Calculated properties

formula & symmetry & case & method & remark & result & experiment \\
\hline
Co2PdAl3 & P4/mmm & neutral Co vacancy, 24-atom cell & DFT (PBEsol) & - & density of states within about 0.4 eV of the Fermi energy 0.470 states/eV per atom & - \\
Rh3Ga4 & R-3m & Au substituting for Rh (14-fold site), 1 in 12 & DFT (PBEsol) & - & density of states within about 0.4 eV of the Fermi energy 0.396 states/eV per atom & - \\
Mg4Y5Ag & P4/mmm & neutral Mg vacancy (8-fold site), 40-atom cell, from the pure elements & HSE06 hybrid DFT & doubtful: it includes the strain energy of another functional's geometry & E_form 1.8 eV & - \\
monoclinic LiBeN (001) & P2_1/c & 7.1 Å thick film & HSE06 hybrid DFT & - & surface energy σ 2.6 J m-2 & - \\
monoclinic Cu2SiTe3 (010) & Cc & 12.5 Å thick film & DFT (PBEsol) & - & mean NN distance 2.513 angstrom; distance between the top and bottom atomic planes of the slab 10.54 angstrom; shortest nearest-neighbor distance 2.471 angstrom & - \\
NaAuO2 & P21/m & Li substituting for Na, 1 in 8 & PBE0@PBE & - & calculated maximum gap around the Fermi energy 3.582 eV; calculated gap between the highest occupied and lowest unoccupied levels 3.582 eV & - \\
Al2TeSe4 & I4/m & - & HSE06 hybrid DFT & - & calculated energy gap 2.3 eV & - \\
hexagonal SrAu6Ga4 & P-6m2 & neutral Ga vacancy (VGa) (8-fold site), 33-atom cell, μi = μi(pure element) & DFT (PBEsol) & - & E_form 1.2 eV & - \\
monoclinic Au7Ag5 & C2/m & - & rev-vdW-DF2 & doubtful & density of states within about 0.4 eV of the Fermi energy 0.262 states/eV per atom & - \\
CaAl4 & I4/mmm & (100) surface, 4.3 Å film & HISS & doubtful & density of states within about 0.2 eV of the Fermi energy 0.399 states/eV per atom & - \\
Ca2Pd4SnGe3 & P-4m2 & As substituting for Ge (4-fold site), 1 in 12 & HSE06 hybrid DFT & - & density of states within about 0.4 eV of the Fermi energy 0.387 states/eV per atom & - \\
rhombohedral Te2Se & R3m & freestanding sheet, 1-layer & rVV10 & doubtful & E_vac − E_VBM 5.9 eV & - \\
Zr3S5Te & - & freestanding sheet & WC & - & electron affinity 5.1 eV & - \\
tetragonal Zr2WSi2 & P4/mbm & - & MS-PBEl & doubtful: it includes the strain energy of another functional's geometry & heat of formation -0.7 eV atom⁻¹ & - \\
Ba2CuAuAs2 & C2/m & - & DFT (PBEsol) & - & calculated energy gap 0.0 eV & - \\
tetragonal Ti2RhSi2 & P4/mbm & - & rev-vdW-DF2 & - & density of states within about 0.4 eV of the Fermi energy 0.586 states/eV per atom & - \\
trigonal silver aluminum sulfide & P3m1 & Sb on the Ag site (SbAg), 1 out of 9 & r2SCAN meta-GGA & - & calculated maximum gap around the Fermi energy 0.758 eV; calculated gap between the highest occupied and lowest unoccupied levels 0.274 eV & undoped AgAlS2 (I-42d): band gap 3.13 eV (single crystal, room-temperature gap) \\
tetragonal BaRhPtIn2 & P4/nmm & neutral Ba vacancy (VBa), 30-atom simulation cell & r2SCAN meta-GGA & - & average displacement of first-nearest-neighbor atoms away from the defect site -0.033 angstrom; maximum displacement of a host atom from its unrelaxed position 0.220 angstrom & - \\
rhombohedral LaPt4CuGa2 & R-3m & - & HISS & - & density of states within about 0.4 eV of the Fermi energy 0.320 states/eV per atom & - \\
trigonal Nb4Sn8S12Se11Cl & P3m1 & - & rVV10 & - & density of states within about 0.4 eV of the Fermi energy 0.260 states/eV per atom & - \\
BaMgAsH & P3m1 & - & DFT (PBEsol) & - & calculated maximum gap around the Fermi energy 1.385 eV; calculated gap between the highest occupied and lowest unoccupied levels 1.385 eV & - \\
monoclinic Mg2Zn4S5N & Cm & small pair separation & DFT (PBEsol) & - & E_int of the pair (< 0 for attraction) 0.031 eV & - \\
tetragonal IrPdGe (100) & P4/nmm & 3.8 Å thick film & WC & doubtful: it includes the strain energy of another functional's geometry & surface energy σ 1.7 J m-2 & - \\
monoclinic tungsten diarsenide (010) & C2/m & 4.9 Å thick film & DFT-LDA & doubtful: it includes the strain energy of another functional's geometry & surface energy σ 1.8 J m-2 & - \\
cubic TaTi3Ru4 & Im-3m & - & SevenNet-0 (machine-learned potential) & - & incompressibility 225 GPa & - \\
rhombohedral In2Al3P4Sb & R3m & - & TASK & - & mh* (harmonic average over directions) 0.306 mₑ & - \\
orthorhombic MgZnVO4 & Imma & - & r2SCAN meta-GGA & - & heat of formation -2.4 eV atom⁻¹ & - \\
tetragonal Sc2Pt10SbAs & I4/mmm & - & HSEsol & doubtful: it includes the strain energy of another functional's geometry & E_mix (ref. ScPt5Sb and ScPt5As, both P4/mmm) 14.96 meV atom⁻¹ & - \\
tetragonal Pd7SnGe2 & I4/mmm & - & HSE06 hybrid DFT & - & density of states within about 0.2 eV of the Fermi energy 0.291 states/eV per atom & - \\
Ba3Sr3Sn2O2 & R-3m & - & MACE-MPA-0 (machine-learned potential) & - & mean atomic volume 30 A^3/atom & - \\
triclinic Sr3Zn3Ga & P-1 & - & rev-vdW-DF2 & doubtful: it includes the strain energy of another functional's geometry & heat of formation -0.3 eV atom⁻¹ & - \\
Ta8Nb3 & C2/m & (110) surface, 8.9 Å film & r2SCAN meta-GGA & - & density of states within about 0.2 eV of the Fermi energy 1.118 states/eV per atom & - \\